Computed values

| Crystal | Space group | System | Theory | Remark | Result | measured |
|---|---|---|---|---|---|---|
| HfTiO4 | Pm | - | MACE-MPA-0 (machine-learned potential) | - | bulk modulus 169 GPa | HfTiO4 (columbite-type (alpha-PbO2), disordered cations, Pbcn): bulk modulus = 147 GPa (ceramic, 300 K, high-pressure x-ray diffraction) |
| Ta$_{3}$In$_{2}$Te$_{6}$ | R32, #155 | fixed Ta$_{3}$In$_{2}$Se$_{6}$ cell | HSE06 | - | computed band gap 0.00 eV | - |
| Ta3CuAu2Zn6 | Cmmm | - | HSE06 | - | volume 15.5 Å³/atom | - |
| TaSn$_{3}$SSe$_{7}$ | P3m1, #156 | (0001) biaxial strain, ε = +1% | rVV10 | - | computed band gap 0.00 eV | - |
| MgZnPbVO$_{6}$ | R3, #146 | - | PET-OMat-S (machine-learned potential) | without LO-TO splitting | highest zone-center phonon frequency 709 cm-1 | - |
| Ba2MgSO6 | Fm-3m | on the lattice of Sr2MgSO6 | HSE06@PBE | - | computed smallest direct gap 4.287 eV | - |
| PdTe$_{2}$Br$_{6}$ | P-1, #2 | under 6 GPa | HSE06+D3(BJ) | - | computed band gap 1.01 eV | - |
| triclinic silver dimolybdate | - | - | PBEsol | - | computed band gap 1.22 eV | band gap = 2.63 eV (diffuse reflectance) |